At the PET-MAD-S 1.6 (machine-learned potential) level, CuTl₅Se₈ (space group #111) shows an elastic constant C44 of 21.68 GPa, a Poisson's ratio (Hill average) of 0.281, a longitudinal speed of sound in a polycrystal of 2.651 km/s, a transverse speed of sound in a polycrystal of 1.462 km/s and an elastic Debye temperature of 157.1 K. According to PET-OMat-S (machine-learned potential), CdMn2SnO6 (space group P-3m1) has an elastic constant C44 of 49.69 GPa. At the MEAM (force field) level, MnNi₂Co (space group #156) shows an elastic constant C44 of 62.96 GPa, a Poisson's ratio (Hill average) of 0.319, a longitudinal speed of sound in a polycrystal of 5.757 km/s, a transverse speed of sound in a polycrystal of 2.967 km/s and an elastic Debye temperature of 441.0 K. At the PET-OMat-S (machine-learned potential) level, CaB₂CrO₆ (space group #148) shows an elastic constant C44 of 41.30 GPa, a Poisson's ratio (Hill average) of 0.305, a longitudinal speed of sound in a polycrystal of 7.417 km/s, a transverse speed of sound in a polycrystal of 3.930 km/s and an elastic Debye temperature of 596.7 K. At the MACE-MPA-0 (machine-learned potential) level, KLaRu₂Se₆ (space group #123) shows an elastic constant C44 of 6.62 GPa. According to r2SCAN, Ti (space group Fm-3m) has an elastic constant C44 of 67.11 GPa, a Poisson's ratio (Hill average) of 0.344, a longitudinal speed of sound in a polycrystal of 6.032 km/s, a transverse speed of sound in a polycrystal of 2.940 km/s and an elastic Debye temperature of 379.8 K. Measurements on Ti (P63/mmc) find a Poisson's ratio of 0.32 (298 K), a longitudinal speed of sound of 6170 m/s (293 K) and a transverse speed of sound of 3.1 km/s (iodide titanium crystal bar). Measurements on Ti (α, P63/mmc) find a Debye temperature of 420 K (calorimetric). At the PET-OMat-S (machine-learned potential) level, hexagonal WC (space group #187) shows an elastic constant C44 of 251.6 GPa, a Poisson's ratio (Hill average) of 0.216, a longitudinal speed of sound in a polycrystal of 6.886 km/s, a transverse speed of sound in a polycrystal of 4.146 km/s and an elastic Debye temperature of 621.9 K. As measured, WC (P-6m2) has a C44 of 328 GPa (single crystal, ultrasonic pulse-echo), a Poisson's ratio of 0.22 (hexagonal), a longitudinal speed of sound of 7.18 km/s (ceramic, 98.5% dense, sound velocity measurement), a transverse speed of sound of 4.4 km/s (ceramic, 98.5% dense, sound velocity measurement) and a Debye temperature of 617 K (from elastic constants, per gram-atom of alloy). According to PET-OMAD-S (machine-learned potential), InScNAs (space group #156) has an elastic constant C44 of 6.84 GPa. At the MACE-MPA-0 (machine-learned potential) level, NiAgCu₂ (space group #166) shows an elastic constant C44 of 39.37 GPa, a Poisson's ratio (Hill average) of 0.340, a longitudinal speed of sound in a polycrystal of 4.466 km/s, a transverse speed of sound in a polycrystal of 2.197 km/s and an elastic Debye temperature of 309.5 K. At the PBE+D3(BJ) level, Hf₂CS₂ (space group #139) shows an elastic constant C44 of 9.57 GPa. According to MACE-MPA-0 (machine-learned potential), Pt4SiGe3 (space group I4mm) has an elastic constant C44 of 26.71 GPa, a Poisson's ratio (Hill average) of 0.379, a longitudinal speed of sound in a polycrystal of 3.989 km/s, a transverse speed of sound in a polycrystal of 1.763 km/s and an elastic Debye temperature of 236.3 K. At the PET-MAD-S 1.6 (machine-learned potential) level, CsHg₄As₃ (space group #123) shows an elastic constant C44 of 8.50 GPa, a Poisson's ratio (Hill average) of 0.324, a longitudinal speed of sound in a polycrystal of 2.092 km/s, a transverse speed of sound in a polycrystal of 1.068 km/s and an elastic Debye temperature of 116.1 K. At the WC level, NaCl-type ScS shows an elastic constant C44 of 35.96 GPa, a Poisson's ratio (Hill average) of 0.270, a longitudinal speed of sound in a polycrystal of 7.135 km/s, a transverse speed of sound in a polycrystal of 4.003 km/s and an elastic Debye temperature of 514.5 K. At the MACE-MPA-0+D3(BJ) (machine-learned potential) level, ordered Sn₀.₁₂₅Si₀.₈₇₅C (space group #156) shows an elastic constant C44 of 115.3 GPa, a Poisson's ratio (Hill average) of 0.227, a Vickers hardness (empirical estimate) of 21.51 GPa, a longitudinal speed of sound in a polycrystal of 10.20 km/s, a transverse speed of sound in a polycrystal of 6.059 km/s and an elastic Debye temperature of 898.1 K. At the SevenNet-l3i5 (machine-learned potential) level, Cr₆PGe₅ (space group #155) (remark: doubtful: it relaxed to a cell whose proportions differ from the given one's by over 8%) shows an elastic constant C44 of 82.04 GPa. According to PET-MAD-S 1.6+D3(BJ) (machine-learned potential), In2Ga2SSe3 (space group P3m1) has an elastic constant C44 of 10.70 GPa. At the PW91 level, ordered Sc₀.₅Ga₀.₅N (space group #123) shows an elastic constant C44 of 151.2 GPa. At the MACE-MPA-0 (machine-learned potential) level, MnFe₆Ni (space group #123) shows an elastic constant C44 of 129.3 GPa. According to PET-MAD-S 1.6 (machine-learned potential), LiCuH₂ (space group #123) has an elastic constant C44 of 66.35 GPa. At the SevenNet-0 (machine-learned potential) level, Ba4CdO5 (space group I4/mmm) shows an elastic constant C44 of 26.88 GPa. According to PET-OMAD-S (machine-learned potential), WReO₆ (space group #127) has an elastic constant C44 of 64.40 GPa. At the PET-OMat-S (machine-learned potential) level, CdGeNSb (space group #156) shows an elastic constant C44 of 10.56 GPa, a Poisson's ratio (Hill average) of 0.326, a longitudinal speed of sound in a polycrystal of 3.768 km/s, a transverse speed of sound in a polycrystal of 1.917 km/s and an elastic Debye temperature of 225.2 K. According to PET-OMat-S (machine-learned potential), VAlCSi (space group #160) has an elastic constant C44 of 87.65 GPa, a Poisson's ratio (Hill average) of 0.263, a longitudinal speed of sound in a polycrystal of 8.047 km/s, a transverse speed of sound in a polycrystal of 4.560 km/s and an elastic Debye temperature of 660.2 K. At the LDA level, ordered InP₀.₅As₀.₅ (space group #115) shows an elastic constant C44 of 40.44 GPa, a Poisson's ratio (Hill average) of 0.295, a Vickers hardness (empirical estimate) of 4.627 GPa, a longitudinal speed of sound in a polycrystal of 4.475 km/s, a transverse speed of sound in a polycrystal of 2.411 km/s and an elastic Debye temperature of 269.0 K.